Simulation summary

compound; symmetry; system; functional; volume [Å^3/atom]; expt.
Cu3 Rh2; R3̄m; biaxially strained by +0.5% in the (0001) plane; r2SCAN; 12.6; -
CuBS2; I-42d; +3% uniaxial strain along [001]; PBEsol+D3; 13.8; -
CaCo2Si2; I4/mmm; +1.2% biaxial strain in the (001) plane; r2SCAN; 15.0; -
Cl1 Eu1 F1; P4/nmm; -; PBEsol+U; 19.1; -
Bi1 Cu2 La1 O2 Se2; P4mm; biaxially strained by +1.5% in the (100) plane; HSE06; 18.1; -
Ti2CuPb; P4/mmm; -; HSE06; 17.2; -
Nb5 W2; R3̄m; -; TM; 17.2; -
B4 In1 Zr3; Pmmm; -; OFR2; 13.0; -
In2 O7 Ti2; C2/m; biaxially strained by -2% in the (001) plane; optB88-vdW; 13.9; -
O1 P1 Sc1 Zn1; P4/nmm; -; r2SCAN; 14.7; -
Mo1 Ta2 W4; R3̄m; +0.8% axial strain in the [0001] direction; BEEF-vdW; 16.7; -
Al3 Fe1 Ti2; R3̄m; -; r2SCAN; 15.1; -
Hf2 Ru3 Zr1; P4/mmm; -; PET-MAD-S 1.6 (machine-learned potential); 17.2; -
Cu2SnS3; Imm2; +2% biaxial strain in the (001) plane; MACE-MPA-0 (machine-learned potential); 20.6; unstrained Cu2SnS3 (Cc): volume = 20.11 Å³/atom (diffraction)
Pd1 Ta1 Zn2; P4/mmm; -; PBEsol; 14.6; -
ordered Hg₀.₄Zn₀.₆S; R3m; -; HSEsol; 21.5; -